compound & symmetry & measured & method & remark & result \\
\hline
hcp cadmium & - & C33 51.4 GPa (hcp, single crystal), C44 20 GPa (hcp, single crystal, 298 K), C66 36.5 GPa (hexagonal, single crystal) & vdW-DF3-opt2 & - & C$_{33}$ 48.2 GPa; C$_{44}$ 13.6 GPa; C$_{66}$ 28.8 GPa \\
rock-salt hafnium carbide & - & - & PBE0 & - & volume 12 Å^3/atom \\
CsDyCdSe3 & Cmcm & volume 31.00 Å³/atom (153 K, diffraction) & vdW-DF-cx & - & volume 30 Å^3/atom \\
La$_{3}$LuSe$_{6}$ & #58 & volume 26.68 Å³/atom (193 K, diffraction) & LAK & - & volume 29 Å^3/atom \\
CsLu7S11 & Cmce & - & BLYP & - & E$_{f}$ -2.1 eV per atom \\
thiospinel CuV$_{2}$S$_{4}$ & - & - & vdW-DF-cx & - & local spin moment on Cu 0.00 Bohr magnetons; local spin moment on V 1.03 Bohr magnetons \\
D03 Fe$_{3}$Ga & - & - & r2SCAN meta-GGA & - & E$_{f}$ -0.1 eV per atom \\
hexagonal La2O3 & P-3m1 & bulk modulus 113 GPa (A-type hexagonal) & RPBE & - & bulk modulus B 105 GPa \\
Heusler Pd2TiSn & Fm-3m & - & r2SCAN meta-GGA & - & E$_{f}$ -0.6 eV per atom \\
D024 TiPd3 & P63/mmc & a = 5.49, c = 8.98 Å (DO24) & HSEsol & - & a-axis lattice constant 5.445 Å; unit-cell edge length c 8.888 Å \\
γ-CsPbI3 & Pnma & formation enthalpy -538.9 kJ/mol (solution calorimetry in DMSO) & LAK & - & E$_{f}$ -1.2 eV per atom \\
HoNiSb & F-43m & volume 20.74 Å³/atom (diffraction) & DFT-LDA & - & volume 20 Å^3/atom \\
cubic perovskite rubidium cobalt fluoride & - & - & r2SCAN+D4 & the highest of several; with PBEsol+U's ε∞ & longitudinal optical phonon frequency at the Γ point 471 cm⁻¹ \\
Cs$_{2}$AgVS$_{4}$ & #70 & a = 5.846, b = 13.943, c = 24.241 Å (diffraction, on the paper's own axes) & PBE+U & - & a-axis lattice constant 5.888 Å; length of lattice vector b 14.369 Å; unit-cell edge length c 24.860 Å \\
FeGe(OH)6 & P1 & - & optB88-vdW & - & E$_{f}$ -1.2 eV per atom \\
beta-K2SO4-type thallium selenate & - & - & r2SCAN meta-GGA & - & modulus of elasticity in shear (isotropic) 7.50 GPa; Young's modulus (isotropic average) 20.4 GPa; polycrystalline Poisson's ratio ν 0.363; C$_{11}$ 38.5 GPa; C$_{12}$ 17.8 GPa; C$_{13}$ 16.6 GPa \\
pyrite iron disulfide & #205 & - & MS2 & - & local spin moment on Fe 0.00 Bohr magnetons \\
β-lead dioxide & - & a = 4.93, c = 3.37 Å (rutile) & AM05 & - & a-axis lattice constant 5.024 Å; unit-cell edge length c 3.403 Å \\
tetragonal barium molybdate & - & - & r2SCAN+rVV10 & - & maximum Gamma-point phonon wavenumber with the LO-TO correction 916 cm⁻¹ \\
hexagonal close-packed lutetium & - & - & BLYP & - & local spin moment on Lu 0.00 Bohr magnetons \\
α-arsenic & - & C33 59.11 GPa (295 K, quoted from Pace et al.), C44 22.5 GPa (single crystal, ultrasonic pulse echo), C66 50 GPa (single crystal, ultrasonic pulse echo) & optB86b-vdW & - & C$_{33}$ 43.1 GPa; C$_{44}$ 42.5 GPa; C$_{66}$ 46.0 GPa \\
thulium(III) sulfide & #206 & volume 24.35 Å³/atom (diffraction) & BLYP & - & volume 26 Å^3/atom \\
barium manganite & #186 & - & vdW-DF2 & - & E$_{f}$ -2.6 eV per atom \\
TmAu$_{3}$ & #59 & - & AM05 & - & E$_{f}$ -0.7 eV per atom \\
NbIr & P4/mmm & Young's modulus 268 GPa (L1_0) & r2SCAN+rVV10 & - & modulus of elasticity in shear (isotropic) 113 GPa; Young's modulus (isotropic average) 300 GPa; polycrystalline Poisson's ratio ν 0.323; C$_{11}$ 466 GPa; C$_{12}$ 155 GPa; C$_{13}$ 208 GPa \\
omeiite (OsAs2) & Pnnm & a = 5.412, b = 6.19, c = 3.013 Å (on the paper's own axes) & r2SCAN meta-GGA & - & a-axis lattice constant 5.423 Å; length of lattice vector b 6.210 Å; unit-cell edge length c 3.042 Å \\
europium orthovanadate & #141 & - & r2SCANh & - & local spin moment on Eu 5.92 Bohr magnetons \\
calcite-type VBO3 & R-3c & saturation moment per atom 0.362 μB (single crystal, static magnetisation) & vdW-DF-cx & - & net magnetization 0.4 Bohr magnetons per atom \\
rhombohedral bismuth selenide & - & Bi2Se3 (R-3m): Young's modulus 58.6 GPa (thin film on sapphire, approximate value) & optB88-vdW & - & modulus of elasticity in shear (isotropic) 20.2 GPa; Young's modulus (isotropic average) 50.6 GPa; polycrystalline Poisson's ratio ν 0.249; C$_{11}$ 79.8 GPa; C$_{12}$ 22.8 GPa; C$_{13}$ 20.8 GPa \\
alpha-quartz-type GaAsO4 & P3121 & C33 103.5 GPa (single crystal, Brillouin spectroscopy), C44 30.7 GPa (single crystal, Brillouin spectroscopy), C66 19.12 GPa (single crystal, Brillouin spectroscopy) & LAK & - & C$_{33}$ 106 GPa; C$_{44}$ 25.5 GPa; C$_{66}$ 19.3 GPa \\
wolframite-type magnesium tungstate & - & refractive index 2.167 (at 1064 nm, greatest principal value, prisms) & r2SCAN+D3 & of the electrons alone, at long wavelengths & refractive index n 2.03; birefringence 0.212 \\
tetragonal TlInSe2 & I4/mcm & - & r2SCAN+rVV10 & - & cohesive energy 3.27 eV per atom \\